Calculated properties

cubic tin monophosphide
functional: r²SCAN
EPC constant λ: 0.558
electronic mean free path ℓ at 300 K: 10.44 nm

CsCl-type RuGa, at a pressure of 6 GPa
functional: GGA-PBEsol
EPC constant λ: 0.507
electronic mean free path ℓ at 300 K: 6.273 nm

rock salt zirconium nitride (Fm-3m), applied [110]–[001] shear of +2.25%
functional: GGA-PBEsol
EPC constant λ: 0.690
electronic mean free path ℓ at 300 K: 6.109 nm
measured: unstrained ZrN (Fm-3m): electron–phonon coupling constant 0.6266 (by McMillan's formula)

Ag (Fm-3m)
functional: GGA-PBEsol
EPC constant λ: 0.122
electronic mean free path ℓ at 300 K: 52.50 nm
measured: electron–phonon coupling constant 0.1 (empirical, from tunnelling, Tc and specific heat)

CsCl-type ZrRu, at a pressure of 6 GPa
functional: GGA-PBEsol
EPC constant λ: 0.171
electronic mean free path ℓ at 300 K: 31.99 nm

cubic lanthanum dihydride
functional: r²SCAN
EPC constant λ: 0.260
electronic mean free path ℓ at 300 K: 8.108 nm

HfC (Fm-3m), on the lattice of TaC
functional: r²SCAN
EPC constant λ: 0.146
electronic mean free path ℓ at 300 K: 37.49 nm

ScRu (Pm-3m), on the lattice of TiRu
functional: r²SCAN
EPC constant λ: 0.320
electronic mean free path ℓ at 300 K: 15.39 nm